| Formula | Space group | System | Method | Remark | Result | lab value |
|---|---|---|---|---|---|---|
| tantalum niobium oxide (TaNbO5) | No. 10 | - | GGA-PBEsol | - | lattice constant a 6.194 Å; unit cell dimension b 3.783 Å; lattice constant c 7.330 Å; ρ_calc 6.842 g/cm3; average nearest-neighbor distance 1.950 Å; β (conventional cell) 90.36 degrees | - |
| ordered Cd0.5Zn0.5Se0.5Te0.5 | No. 156 | uniaxial strain ε = +2.4% along [11-20] | GGA-PBE | - | lowest zone-center optical phonon frequency (negative if imaginary) 32.73 cm⁻¹ | - |
| cadmium cobalt oxide (CdCo3O4) | No. 156 | - | PET-OMat-S (machine-learned potential) | not the ground state | Hill-averaged shear modulus G_H 23.44 GPa; polycrystalline Young's modulus (Hill) 65.77 GPa; second-order elastic constant C11 140.0 GPa; second-order elastic constant C12 97.46 GPa; second-order elastic constant C13 92.50 GPa; second-order elastic constant C33 177.6 GPa | - |
| tellurium (Te) | No. 221 | Pm-3m starting model | HSE06 hybrid DFT | - | calculated band gap 0.00 eV | Te (P3221): band gap 0.33 eV |
| intermetallic LaY3Al8 | No. 12 | - | PET-OMat-S (machine-learned potential) | - | polycrystalline transverse sound velocity 3.671 km/s; elastic Debye temperature θ_D 437.6 K | - |
| Fe2Ni | P-3m1 | - | LDA (VWN) | - | DOS near E_F (about ±0.2 eV) 1.376 states/eV per atom; average Fermi velocity 2.441 10⁵ m/s; spin polarisation in the vicinity of the Fermi level -10.12 %; highest spin magnetic moment among all atomic sites 2.219 μB | - |
| strontium scandium tantalum oxide (Sr2ScTaO6) | No. 123 | cell parameters taken from Sr2FeTaO6 | r2SCAN meta-GGA | - | average nearest-neighbor distance 2.105 Å; average nearest-neighbor distance at the 6-coordinate Sc site 2.026 Å | - |
| Sn2GeSe6 | - | isolated sheet, isotropic in-plane strain of +1.5% | GGA-PBEsol | - | lowest zone-center optical phonon frequency (negative if imaginary) 56.37 cm⁻¹ | - |
| Ti3Hf2C2N3 | R3m | - | PET-OMat-S (machine-learned potential) | - | atomic volume 10.8 A^3/atom | - |
| WSi3O8 | No. 5 | - | GGA-PBEsol | - | shortest W–X distance (X in the first shell) 1.867 Å; distance from tungsten to the furthest atom in its first coordination sphere 1.874 Å | - |
| GaTe | P63mc | - | r2SCAN+rVV10 | - | ΔH_f -0.41 eV/atom | GaTe (C2/m): formation enthalpy -78 kJ/mol (298 K, calorimetry) |
| yttrium indium nitride (YIn4N5) | No. 87 | biaxially strained by +1.5% in the (001) plane, cell otherwise fixed | mBJ | - | reciprocal of the direction-averaged inverse hole effective mass 0.651 m_e | - |
| titanium hafnium tantalum oxide (TiHf2TaO8) | No. 47 | - | GGA-PBE | doubtful | DOS near E_F (about ±0.4 eV) 0.307 states/eV per atom | - |
| ordered Al2BiAs0.5Sb0.5 | No. 111 | - | r2SCAN meta-GGA | - | ΔH_f -0.18 eV/atom | - |
| intermetallic HfVMo2 | No. 10 | - | GGA-PBEsol | - | DOS near E_F (about ±0.2 eV) 1.114 states/eV per atom; average Fermi velocity 3.916 10⁵ m/s; Hill-averaged shear modulus G_H 57.03 GPa; polycrystalline Young's modulus (Hill) 156.1 GPa; polycrystalline Poisson's ratio ν (Hill average) 0.369; longitudinal sound speed in the polycrystalline material 4.989 km/s | - |
| Rb2AgSbCl6 | No. 225 | (111) in-plane biaxial strain of -2.4% | r2SCAN+D3(BJ) | - | reciprocal of the direction-averaged inverse hole effective mass 0.373 m_e | - |